Simulation summary

Compound & Space group & Theory & Result & lab value \\
\hline
orthorhombic Ce$_{2}$Zn$_{5}$Sn & Cmcm, orthorhombic & DFT (r2SCAN) & electrons per atom (filled shells, Sn 5s) 1.4; band centre from the Fermi level (filled shells, Sn 5s) -7.50 eV; electrons per atom (filled shells, Sn 5p) 3.4; band centre from the Fermi level (filled shells, Sn 5p) -2.11 eV & - \\
LaZrO2N & Pnma & hybrid DFT (HSE06) & computed least direct gap 2.84 eV; computed band gap with spin-orbit coupling 2.84 eV & band gap 2.8 eV \\
tetragonal La$_{3}$Hf$_{2}$N$_{6}$ & I4/mmm, tetragonal & DFT (r2SCAN) & field gradient Vzz (Hf) 36.9 ×10²¹ V/m²; field gradient's asymmetry (Hf) 0.00; quadrupole coupling size (Hf) 3006 MHz; highest NQR line (Hf) 644 MHz & - \\
tetragonal LaNiIn$_{5}$ & P4/mmm, tetragonal & DFT (r2SCAN) & states at the Fermi level 0.48 per eV per atom & - \\